First-principles data

zinc-blende gallium arsenide in No. 216 by PET-OMat-S (machine-learned potential) => G_Hill 38.56 GPa, aggregate Young's modulus Y (VRH) 94.95 GPa, elastic tensor component C11 95.25 GPa, elastic tensor component C12 40.71 GPa, elastic tensor component C44 48.63 GPa, Voigt-Reuss-Hill Poisson ratio ν_VRH 0.231; vs observed: shear modulus 46.6 GPa, Young's modulus 120 GPa (zincblende), C11 118 GPa (293 K), C12 53.8 GPa (zinc blende, 300 K), C44 59.4 GPa (zinc blende), Poisson's ratio 0.29 (sphalerite)
In2Ga2P3As in Amm2 by WC => calculated band gap Eg 0.5 eV
Mo2CrN3 in R32 by GGA-PBEsol => mean density of states in a window of roughly ±0.4 eV centred on EF 0.627 states/eV per atom
ordered Mg₀.₇₅Zn₀.₂₅O in No. 123, (110)-oriented surface, 6.3 Å film by HSEsol => valence band maximum below the vacuum level 5.7 eV
1T-platinum diselenide, under -1.5% of biaxial strain in the (0001) plane by PBE+D3(BJ) => cell parameter a 3.715 Å, cell length c 4.934 Å; vs observed: unstrained PtSe2 (CdI2 type (C6), P-3m1): a = 3.72, c = 5.06 Å
platinum(II) sulfide in No. 131, (101)-oriented surface, 15.3 Å film by PBE0@PBE => calculated Eg^dir 2.156 eV; vs observed: bulk PtS (P42/mmc): band gap 0.64 eV (thermal gap)
Al2PbGeI2 in P3m1, sheet, 1 layer by PBE+D3(BJ) => mean density of states in a window of roughly ±0.2 eV centred on EF 0.335 states/eV per atom
β-yttrium pyrosilicate, neutral Si-site vacancy, 33-atom cell by r²SCAN+D3(BJ) => M_tot per cell 4 μB, maximum site-projected spin moment 0.924 μB